[DFT (LDA)] WZ InAs: mean atomic volume = 28 Å3/atom [measured: InAs (F-43m): volume 27.79 Å³/atom (diffraction)]